HSE06 run on Cu2HgSnS4 in I-42m finished: calculated widest gap near the Fermi level = 0.813 eV, calculated gap between filled and empty levels = 0.813 eV [observed: band gap = 0.9 eV (powder, diffuse reflectance)]
r2SCAN run on Gd2SiO5 in P21/c, P substituting for Si, 1 in 4 finished: net spin moment of the cell = 55 μB, largest spin moment on one atom = 6.865 μB
r2SCAN run on Cu2Pd6Ge in C2/m finished: lattice constant a = 8.256 Å, lattice constant b = 3.978 Å, lattice constant c = 7.927 Å, density = 10.92 g/cm³, mean distance to the nearest neighbour = 2.539 Å, β of the conventional cell = 101.7 °
HSEsol run on SnCd2Pb2Se5(100) in R-3m, film thickness 10.7 Å finished: calculated smallest direct gap = 0.687 eV
r2SCAN+rVV10 run on ZnO in F-43m, silver dopant on a zinc site (AgZn), substituted fraction x = 1/16 finished: substitution energy = 4.2 eV
PBEsol run on MnPt5Ni6 in Cmmm, (010) surface, 5.6 Å film finished: density of states within about 0.2 eV of the Fermi level = 1.651 states/eV per atom, spin polarisation near the Fermi level = -21.98 %, largest spin moment on one atom = 3.032 μB
v2-sregTM run on Ni2YGeP in I4mm finished: density of states within about 0.4 eV of the Fermi level = 0.514 states/eV per atom
HSE06 run on zinc blende SiSn, antimony dopant on a tin site (SbSn), substituted fraction x = 1/16 finished: calculated widest gap near the Fermi level = 0.748 eV, calculated gap between filled and empty levels = 0.000 eV
HSE06 run on Al4GaIn3P8 in P3m1 finished: calculated widest gap near the Fermi level = 1.673 eV, calculated gap between filled and empty levels = 1.673 eV
MS-B86bl run on CuBaAs in P-6m2 (remark: doubtful: the gap is so narrow that the bands may be crossed or inverted) finished: calculated band gap = 0.1 eV
PBEsol run on MgGeNb2O8 in Cm, Sn substituting for Nb (site 2 of 2), 1 in 8 finished: calculated widest gap near the Fermi level = 3.062 eV, calculated gap between filled and empty levels = 0.050 eV
r2SCAN run on AlCu5Ni2 in Pbam, neutral vacancy on the copper sublattice (VCu) (site 3 of 3), calculated in a cell of 32 atoms finished: mean outward shift of the defect site's first shell of neighbours = -0.027 Å, largest shift of a host atom = 0.098 Å
PBEsol run on InAg2Y, (110) thin film, film thickness ~10 Å finished: work function = 3.9 eV
MGGAC run on Pt4AgPdGe2 in Cm finished: density of states within about 0.4 eV of the Fermi level = 0.327 states/eV per atom
HSE06 run on ThSi2-type YSi2 in I41/amd, Pd substituting for Si, 1 in 20 finished: substitution energy = -3.1 eV
r2SCAN+SOC run on InTi2Hf3 in Cmmm finished: density of states within about 0.2 eV of the Fermi level = 1.108 states/eV per atom
HSE06 run on CoPdCuSn in P3m1 finished: density of states within about 0.4 eV of the Fermi level = 0.375 states/eV per atom
HSE12s run on GaNi2Ti2(101) in P4/mbm, film thickness 9.6 Å finished: calculated band gap = 0.0 eV
HSE06+D3 run on AuNbS3 in P21/m, sheet, 1 layer finished: calculated smallest direct gap = 1.015 eV
PBEsol run on TaWNb2Co6Al6 in I4mm finished: net moment = 0.1 μB per atom
PBEsol run on K2UO4 in I4/mmm, (001) surface, 19.8 Å film finished: calculated smallest direct gap = 2.019 eV
PET-MAD-S 1.6 (machine-learned potential) run on GaPdRh in I4mm, neutral palladium-on-gallium antisite (PdGa), 27 atoms per supercell, pure elements as reference finished: defect formation energy = 1.8 eV
PBEsol run on CuPt4(110) in I4/m, film thickness 4.3 Å finished: surface energy = 2.5 J/m²
HSE03 run on Al6Ga2Co(10-10) in P-62m, film thickness 5.9 Å (remark: doubtful) finished: work function = 4.4 eV
HSE06+D3(BJ) run on ScOBr in Pmmn, isolated sheet, 1 ML finished: electron affinity = 3.3 eV
SCAN+rVV10 run on LaYBC2 in I4mm, neutral La-on-Y antisite, 25-atom cell, from the pure elements (remark: doubtful: it includes the strain energy of another functional's geometry) finished: defect formation energy = 0.1 eV
LDA run on InY2N(110) in Cmcm, film thickness 10.3 Å finished: work function = 2.4 eV
HSE06 run on In2GeSTe2 in P3m1 finished: calculated band gap = 0.0 eV
MVS run on Ni3PtCo in R3m finished: density of states within about 0.2 eV of the Fermi level = 1.263 states/eV per atom, spin polarisation near the Fermi level = -78.13 %, largest spin moment on one atom = 1.961 μB
sX-LDA run on Ta2FeO6 in C2/m finished: largest spin moment on one atom = 3.828 μB [observed: Ta2FeO6 (P42/mnm): ordered moment = 4.08 μB (for Fe)]
PBEsol run on RuCo2Ni in R3m, (11-20) surface, 3.8 Å film finished: density of states within about 0.2 eV of the Fermi level = 1.566 states/eV per atom, spin polarisation near the Fermi level = -44.90 %, largest spin moment on one atom = 1.922 μB
PBEsol run on K2ZnBr4 in P21/m, neutral K vacancy (site 2 of 2), 28-atom cell, from the pure elements finished: defect formation energy = 4.5 eV